Crystal & Space group & System & Theory & Remark & Highest phonon wavenumber at q = 0 (without LO–TO splitting) [cm-1] & experimental value \\
\hline
ilmenite NiTiO$_3$ & - & uniaxial [0001] strain of -1% & rigid-ion Morse (force field) & not the ground state; without LO-TO splitting & 810 & unstrained NiTiO3 (R-3): highest zone-centre phonon = 705 cm⁻¹ (powder, Raman spectroscopy) \\
ZnAl5 & P-1 & - & MACE-MPA-0 (machine-learned potential) & doubtful; without LO-TO splitting & 262 & - \\
Sc3Cu2Zn & P4/mmm & +0.5% uniaxial strain along [110] & PBEsol & without LO-TO splitting & 238 & - \\
Cs2CaH2F2 & I4/mmm & at 1 GPa & HSE06 & without LO-TO splitting & 951 & - \\
tetragonal Sr-Ir-In compound SrIr$_2$In$_2$ & I4/mmm & - & LDA & without LO-TO splitting & 225 & - \\
tetragonal lithium oxide (Li$_2$O) & P4$_2$/mnm & - & LDA & without LO-TO splitting & 726 & Li2O (antifluorite, Fm-3m): highest zone-centre phonon = 520 cm⁻¹ (powder, Raman spectroscopy) \\
Rh2CdCu3 & Cmmm & on the lattice of Rh2CdZn3 & r²SCAN & without LO-TO splitting & 203 & - \\
trigonal GaAl$_2$BN$_4$ & P3m1 & - & HSE06 & without LO-TO splitting & 1133 & - \\
tetragonal lithium titanium sulfide (Li$_4$TiS$_4$) & I$\bar{4}$2m & - & HSE12s & without LO-TO splitting & 509 & - \\
tetragonal Hf-Zr-Ru-Zn compound HfZrRuZn & I4/mmm & - & HSE06 & without LO-TO splitting & 234 & - \\
NbO2 & Pa-3 & - & MACE-MPA-0 (machine-learned potential) & without LO-TO splitting & 425 & - \\
monoclinic Mo-W compound Mo$_5$W & C2/m & lattice fixed to that of Mn$_5$W & PBEsol & without LO-TO splitting & 459 & - \\